TPSS gives orthorhombic BaPbAsI in Pmm2 a formation energy from the elements of -0.71 eV/atom.
PET-MAD-S 1.6 (machine-learned potential) gives tetragonal HfZr2N3 in I4/mmm a formation energy from the elements of -1.96 eV/atom.
PBEsol gives orthorhombic CsGe in Cmcm a formation energy from the elements of -0.12 eV/atom.
PBE+U gives V3In2O8 in P4bm a formation energy from the elements of -2.09 eV/atom.
MACE-MPA-0 (machine-learned potential) gives tetragonal Pb2NbSnO6 in P4/mmm a formation energy from the elements of -1.80 eV/atom.
PBE gives cubic BaTaSbO6 in F-43m a formation energy from the elements of -2.27 eV/atom.
PBEsol gives thortveitite-type Mg2As2O7 in C2/m a formation energy from the elements of -1.93 eV/atom.
LDA+SOC gives D022 VAl3 in I4/mmm (remark: doubtful: it includes the strain energy of another functional's geometry) a formation energy from the elements of -0.28 eV/atom. In experiments on it, the formation enthalpy is -111 kJ/mol (at 298 K, by calorimetry).
PBE gives monoclinic PtCoGeSi in Pm a formation energy from the elements of -0.45 eV/atom.
PET-OMat-S (machine-learned potential) gives HfCoNiSi2 in I-4m2 a formation energy from the elements of -0.74 eV/atom.
PBEsol predicts that MnSb in P63/mmc (started as wurtzite) has a formation energy from the elements of 0.37 eV/atom. When MnSb (P63/mmc) is measured, the formation enthalpy is -27.2 kJ/mol, or -0.141 eV/atom (hexagonal, 298 K).
rSCAN gives TiNiSb in F-43m a formation energy from the elements of -0.56 eV/atom.